First-principles data

| Formula | Space group | System | Method | Average volume per atom [Å³ per atom] | expt. |
|---|---|---|---|---|---|
| Ga5AlN5P | P3m1, #156 | at 8 GPa | GGA-PBEsol | 12 | - |
| Nb2CoCuSn2 intermetallic | P3m1, #156 | - | GGA-PBEsol | 16 | - |
| KI | Pm-3m | - | GGA-PBE | 41 | KI (Fm-3m): volume = 44.09 Å³/atom (diffraction) |
| CdMnSSe | Cm, #8 | -1.5% biaxial strain in the (001) plane | GGA-PBEsol | 24 | - |
| Y-123 (YBa2Cu3O7) | - | - | GGA-PBEsol | 13 | volume = 13.28 Å³/atom (diffraction) |
| In | Pm-3m, #221 | - | PW91 | 30 | In (I4/mmm): volume = 26.02 Å³/atom (diffraction) |
| lithium lead silicide (Li2PbSi) | P6_3/mmc, #194 | at 2 GPa | GGA-PBEsol | 20 | - |
| potassium tantalum oxide (KTaO3) | Pnma, #62 | - | GGA-PBEsol | 15 | KTaO3 (Pm-3m): volume = 12.69 Å³/atom (298 K, diffraction) |